Computed values

Au2AlBSe4 (I-4, tetragonal) by r2SCAN0 => volume 21.2 Å³/atom
PdSiS (Pca21, orthorhombic) by MS-B86bl => volume 16.4 Å³/atom
ScPS2Se2 (P1) by r2SCAN => volume 25.2 Å³/atom
TiCrIr6 (P-6m2, hexagonal) by rev-vdW-DF2 (remark: doubtful: it includes the strain energy of another functional's geometry) => formation energy -0.46 eV/atom
eta-AuSn4 (Ccce, orthorhombic), +4.5% shear strain between [100] and [010] by PBEsol (remark: doubtful) => energy relative to the unstrained cell 0.173 meV/atom
layered perovskite Sr2MoO4 (I4/mmm), +1.2% shear strain between [110] and [001] by v2-sregTM => calculated band gap 0.00 eV; vs measured: unstrained Sr2MoO4 (I4/mmm): band gap = 0 eV (a metal, no gap)
Cu3InSn3Bi (Pmm2, orthorhombic), at 4.5 GPa by mBEEF (remark: doubtful: the k-mesh, or the interpolation on it, may be too coarse) => density of states within about 0.2 eV of the Fermi level 0.337 states/eV per atom
Rh3IrAl4 (P4/mmm, tetragonal) by LAK => density of states within about 0.2 eV of the Fermi level 0.255 states/eV per atom
La4AsS7 (P-4m2, tetragonal) by SG4 => density of states within about 0.4 eV of the Fermi level 0.180 states/eV per atom
BaHOI (P63mc, hexagonal) by LAK => formation energy -2.12 eV/atom
InB3N4 (Cm, monoclinic) by LDA (remark: doubtful: it includes the strain energy of another functional's geometry) => formation energy -0.88 eV/atom
YFeIn5 (P4/mmm, tetragonal) by MACE-MPA-0 (machine-learned potential) => volume 23.0 Å³/atom
NbMoCo (Cm, monoclinic), I4mm order by LDA => density of states within about 0.4 eV of the Fermi level 0.973 states/eV per atom
C15H15N3O2 (P-1), at 1 GPa by PBEsol+D3(BJ) => hole mass (harmonic mean over directions) 2.514 m_e
Sn2Ge2SeSTe2 (Pm, monoclinic), at 2 GPa by HSE06 => volume 25.8 Å³/atom
WNb2Pt (Amm2, orthorhombic) by PET-MAD-S 1.6 (machine-learned potential) => lowest optical phonon at the zone centre (negative if imaginary) -67.11 cm⁻¹
Cd5ZnS4Te2 (P3m1, trigonal) by HSE06 => calculated band gap 0.76 eV
CsRbO2 (C2/c, monoclinic) by TPSS => calculated band gap 2.33 eV
Ca2Hf2S3O3 (Fmm2), on the lattice of Ca2Ti2S3O3 by PBEsol (remark: doubtful) => hole mass (harmonic mean over directions) 2.152 m_e
IrCo3Pt (R3m) by PBEsol => formation energy 0.05 eV/atom
FeIrPt6 (I4/mmm, tetragonal) by r2SCAN => volume 14.9 Å³/atom
ZrRuCoAl (F-43m, cubic) by HSE06 (remark: doubtful: it includes the strain energy of another functional's geometry) => formation energy -0.70 eV/atom
TlInAl2Po4 (P4/mcc, tetragonal) by PET-MAD-S 1.6 (machine-learned potential) => formation energy -0.31 eV/atom
Mg3CdO4 (R-3m, rhombohedral) by MACE-MPA-0 (machine-learned potential) (remark: without LO-TO splitting) => highest zone-center phonon frequency 573 cm-1